## Ti2SnSe6 (#164)
rVV10 results
volume: 24.1 Å³ per atom

## Mo2WMn6Pt3 (#12)
MACE-MPA-0 (machine-learned potential) results
volume: 14.0 Å³ per atom

## InB3AsPSb2 (P1)
DFT (LDA) results
volume: 17.8 Å³ per atom

## Ba2RuZnO6 (Fm-3m), -2% uniaxial strain along [111]
DFT-r2SCAN results
remark: not the ground state
lattice constant a: 8.042 Å
density: 6.861 g/cm³
mean distance to the nearest neighbour: 2.119 Å
shortest distance from O to its first shell of neighbours: 1.924 Å
longest distance from O to its first shell of neighbours: 2.097 Å
mean transverse strain: 0.518 %

## β-gallium(III) selenide
DFT-PBEsol results
calculated band gap: 1.08 eV
experiment: band gap = 2.28 eV (optical absorption edge)

## SrPtP2 (P2/m)
DFT-HSE06 results
remark: without LO-TO splitting
highest zone-center phonon frequency: 425 cm⁻¹

## SrScZn4 (Pmmm)
DFT-PBEsol results
volume: 19.5 Å³ per atom

## Sc2GeSnO6 (#146)
MGGAC results
hole mass (harmonic mean over directions): 2.202 m_e

## Sc3Co6AlIn2 (#12)
DFT-r2SCAN results
mean distance from the Al site to its 14 nearest neighbours: 2.786 Å

## W3MoC4 (#25)
DFT-HSE06 results
remark: doubtful: it includes the strain energy of another functional's geometry
formation energy: -0.21 eV per atom

## SnHgS2 (P3m1), +0.5% uniaxial strain along [11-20]
DFT-PBEsol results
remark: doubtful: it relaxed to a cell whose proportions differ from the given one's by over 8%
lowest optical phonon at the zone centre (negative if imaginary): 18.96 cm⁻¹

## CaY2Pt3 (P4/mmm)
MACE-MPA-0 (machine-learned potential) results
remark: without LO-TO splitting
highest zone-center phonon frequency: 203 cm⁻¹